Computed values

r2SCAN+rVV10 predicts that the (01-12) surface of SrGaSiH (space group P3m1) (remark: may be polar) has a surface energy γ of 1.07 J/m^2.
r2SCAN, against HSE06's band edges gives Fe on Ga's site in wurtzite GaN (space group P63mc) a donor ionization energy of 2.62 eV, an acceptor energy level EA measured from the top of the valence band of 3.07 eV and a min(ET − EV, EC − ET) for the deepest defect level of 0.58 eV.
r2SCAN+rVV10 predicts that the (110) surface of zinc-blende InP (space group F-43m) has an ionization potential (IP) of 5.41 eV. When it is measured, the ionisation energy is 5.69 eV ((110) face, photoelectric threshold).
PBEsol gives L21 Au2InSc(110) surface a surface energy γ of 1.14 J/m^2.